Compound	Space group	Functional	Formation energy [eV/atom]	experiment
BeHg3Se2Te2	Cmm2	PBEsol	-0.23	-
trigonal Zr<sub>3</sub>HfSe<sub>6</sub>Te<sub>2</sub>	P3m1	HSE06+D3(BJ)	-1.41	-
rhombohedral LiN<sub>3</sub>	R-3m	LDA	-0.39	LiN3 (C2/m): formation enthalpy = 10.79 kJ/mol (thermochemical measurement)
orthorhombic Ni<sub>2</sub>LuLa<sub>2</sub>	Cmmm	HSE06	-0.26	-
Cu2GaSi	P4/mmm	PBEsol	0.05	-
TaPt	Pmma	r2SCAN	-0.66	-
monoclinic AlGa<sub>2</sub>ScN<sub>4</sub>	P2/m	MACE-MPA-0 (machine-learned potential)	-0.77	-
tetragonal Al<sub>2</sub>GaTl<sub>2</sub>N<sub>5</sub>	I-4m2	PET-OMAD-S+D3(BJ) (machine-learned potential)	-0.38	-